CoNiCuAl in F-43m, (110) surface, 7.9 Å film by LDA (remark: doubtful) → work function 5.1 eV
NiO6Y2Zn in R-3, (11-20) facet, 8.1 Å slab by HISS → electron affinity 5.4 eV
NiCu2Zn3 in P4/mmm, (110) surface, 5.6 Å film by r2SCAN → surface energy 1.5 J/m²
AgScSeSrTe2 in Cmc2_1 by PET-OMat-S+D3(BJ) (machine-learned potential) → transverse speed of sound in a polycrystal 1.922 km/s, elastic Debye temperature 213.8 K
Ga8S5Se3 in Cm by PET-MAD-S 1.6+D3(BJ) (machine-learned potential) → bulk modulus 35 GPa
S6Se4Sn5 in Cm by SCAN+rVV10 → calculated widest gap near the Fermi level 1.159 eV, calculated gap between filled and empty levels 1.159 eV; vs measured: SnS1.2Se0.8 (alloy, P-3m1): band gap 1.71 eV (300 K, piezoreflectance)
Ga5N2P3 in Cm, neutral Ga vacancy (site 4 of 5), relative to the pure elements, supercell of 30 atoms by PBEsol → formation energy 3.8 eV
TiV2 in P6_3/mmc, (10-10) facet, 8.7 Å slab by PBEsol → density of states within about 0.2 eV of the Fermi level 1.508 states/eV per atom
CaO4Sr3 in Pm-3m by HSE06 → calculated band gap 4.8 eV
HgO3V in P-1, 2D sheet, 2L by r2SCAN+rVV10 → electron affinity 5.6 eV
C3Hf4MoN2 in R-3m, O-on-N substitution, site fraction 1/6 by r2SCAN → lattice constant a 3.223 Å, lattice constant c 39.10 Å, mean distance from the doped site to its 6 nearest neighbours 2.377 Å, change in volume per atom 0.245 %
Pb4S3Se in P21/m, (010) surface, 4.2 Å film by PBEsol → calculated band gap 1.7 eV
CaPtSi in Pnma, (010) facet, 6.5 Å slab by HSE06 → density of states within about 0.2 eV of the Fermi level 0.352 states/eV per atom
BaSiZn in P6_3/mmc, Ga-on-Si substitution, 25% Ga substitution by HISS → density of states within about 0.4 eV of the Fermi level 0.285 states/eV per atom
AsIn3N2 in P3m1, P-on-N substitution (site 1 of 2), site fraction 1/8 by PBEsol → density of states within about 0.4 eV of the Fermi level 0.151 states/eV per atom
Bi3CuO6 in P2/m, (110) facet, 6.3 Å slab by r2SCAN → calculated band gap 1.0 eV